Computed values

monoclinic Ag<sub>2</sub>Cu<sub>3</sub>AuSn<sub>2</sub> in Pm, monoclinic, lattice parameters set to Ag<sub>2</sub>Cu<sub>3</sub>NiSn<sub>2</sub> values by DFT-LDA → mean nearest-neighbour (NN) spacing 2.658 angstrom, average distance from the Au site to its 12 nearest neighbors 2.745 angstrom
In2TeSe in P4/mmm by DFT-LDA → lowest optical-branch frequency at the BZ center (negative for an imaginary mode) -40.87 1/cm
orthorhombic GaAlAsSb in Pmm2, orthorhombic, biaxially strained by -1% in the (001) plane by SevenNet-0+D3(BJ) (machine-learned potential) → lowest optical-branch frequency at the BZ center (negative for an imaginary mode) 74.32 1/cm
monoclinic YLuSi<sub>2</sub>O<sub>7</sub> in C2, monoclinic, under uniaxial strain of +2.25% in the [010] direction by GGA-PBE → calculated band gap 4.68 eV
orthorhombic Ta<sub>3</sub>Nb<sub>5</sub>N<sub>8</sub> in Imm2, orthorhombic, under uniaxial strain of -1.2% in the [001] direction by GGA-PBE → lattice parameter a 2.990 angstrom, lattice parameter b 22.41 angstrom, c-axis lattice parameter 5.095 angstrom, mass per unit volume 10.89 g/cm3, mean nearest-neighbour (NN) spacing 2.198 angstrom, shortest center-to-vertex distance in the Nb coordination polyhedron 2.204 angstrom
trigonal elemental selenium, under uniaxial strain of +0.8% in the [11-20] direction by PBE+D4 → volume 24.4 Å^3/atom; vs experiment: unstrained Se (P3121): volume = 27.26 Å³/atom (diffraction)
orthorhombic Pb<sub>2</sub>TiSnO<sub>6</sub> in Pmm2, orthorhombic, external pressure of 2 GPa by PW91 → calculated smallest direct gap 2.262 eV
monoclinic HfZrPtP in P2<sub>1</sub>/m, monoclinic by GGA-PBEsol → density of states within about 0.2 eV of the Fermi energy 0.484 states/eV per atom
orthorhombic Cd<sub>7</sub>S<sub>3</sub>Se<sub>2</sub>Te<sub>2</sub> in Imm2, orthorhombic by GGA-PBE → volume 29.9 Å^3/atom
rhombohedral SrV<sub>7</sub>O<sub>12</sub> in R-3, rhombohedral by PBE+U → formation energy from the elements -2.53 eV per atom
WMoO6 in P4mm, +2% biaxial strain in the (001) plane, other dimensions held by r²SCAN → d<sub>max</sub> from Mo to its first coordination shell 1.926 angstrom
trigonal MgZnO<sub>2</sub> in P-3m1, trigonal by HSE06@PBE → calculated band gap 3.79 eV; vs experiment: MgZnO2 (alloy, P63mc): band gap = 4.5 eV (film)
Ag2MnSnS4 in I-42m by revTPSS → largest local magnetic moment (spin contribution) 4.140 Bohr magnetons
monoclinic PbZnS<sub>2</sub> in Cm, monoclinic, biaxially strained by +1.5% in the (010) plane by DFT-LDA → calculated smallest direct gap 1.427 eV
hexagonal HfSiC<sub>2</sub> in P6<sub>3</sub>mc, hexagonal, lattice parameters set to TiSiC<sub>2</sub> values by GGA-PBE → calculated band gap 0.78 eV
NaNdZr2O6 in Fm-3m, at 10 GPa by PET-OMat-S (machine-learned potential) → volume 13.3 Å^3/atom
orthorhombic W<sub>2</sub>AgPt in Pmm2, orthorhombic by r²SCAN → volume 15.7 Å^3/atom
cubic titanium(IV) oxide (TiO<sub>2</sub>) in Fd-3m, cubic by GGA-PBE → K<sub>0</sub> 91 GPa; vs experiment: TiO2 (rutile, P42/mnm): bulk modulus = 213.6 GPa (single crystal, 298 K, isothermal, ultrasonic)
trigonal SnSi<sub>3</sub> in P3m1, trigonal by DFT-LDA → volume 22.6 Å^3/atom
tetragonal ScGaP<sub>2</sub>O<sub>8</sub> in P-4, tetragonal by r²SCAN → calculated smallest direct gap 5.718 eV
YGaAlN3 in Cm by PET-MAD-S 1.6+D3(BJ) (machine-learned potential) (remark: without LO-TO splitting) → highest Γ-point phonon frequency 750 1/cm
monoclinic Cd<sub>4</sub>SSe<sub>2</sub>Te in Cm, monoclinic, under uniaxial strain of -2% in the [010] direction by GGA-PBE → calculated smallest direct gap 0.313 eV
InGaCuO4 in R3m, +0.75% uniaxial strain along [11-20] by PET-OMat-S (machine-learned potential) → strain-induced change in total energy 0.162 meV/atom, tension-positive uniaxial stress 0.594 GPa
monoclinic MnCoOS in Cm, monoclinic, under uniaxial strain of -2% in the [010] direction by GGA-PBE → volume 13.6 Å^3/atom
rhombohedral sodium lanthanum disulfide (NaLaS<sub>2</sub>) in R-3m, rhombohedral, external pressure of 4.5 GPa by GW (G0W0 from PBE) → calculated band gap 3.21 eV
orthorhombic MnPtTe<sub>2</sub> in Pmma, orthorhombic by GGA-PBEsol → lattice parameter a 5.516 angstrom, lattice parameter b 4.130 angstrom, c-axis lattice parameter 7.239 angstrom, mass per unit volume 10.17 g/cm3, mean nearest-neighbour (NN) spacing 2.736 angstrom, shortest center-to-vertex distance in the Mn coordination polyhedron 2.723 angstrom
rhombohedral Li<sub>5</sub>F<sub>3</sub>Cl<sub>2</sub> in R-3m, rhombohedral by rev-vdW-DF2 → CBM effective mass 0.70 m0
monoclinic In<sub>3</sub>Ga<sub>4</sub>AlSb<sub>8</sub> in Pm, monoclinic by r2SCAN+rVV10 (remark: doubtful: the gap is so narrow that the bands may be inverted) → hole conductivity effective mass (directional harmonic mean) 0.054 m0
Li2NbAsO6 in R3 by SevenNet-l3i5 (machine-learned potential) → formation energy from the elements -1.96 eV per atom
TiZrCN in P4/mmm, +3% uniaxial strain along [100] by DFT-LDA → lowest optical-branch frequency at the BZ center (negative for an imaginary mode) 226.1 1/cm
Co15Al4 in P4/mmm by SevenNet-l3i5 (machine-learned potential) → Voigt–Reuss–Hill shear modulus 51.32 GPa, Young's modulus (Voigt–Reuss–Hill average) 138.9 GPa, elastic tensor component C<sub>11</sub> 186.6 GPa, elastic tensor component C<sub>12</sub> 154.8 GPa, elastic tensor component C<sub>13</sub> 143.1 GPa, elastic tensor component C<sub>33</sub> 173.7 GPa
Sn2TiTaO6 in P4/mmm by SCAN (remark: doubtful: it includes the strain energy of another functional's geometry) → formation energy from the elements -2.29 eV per atom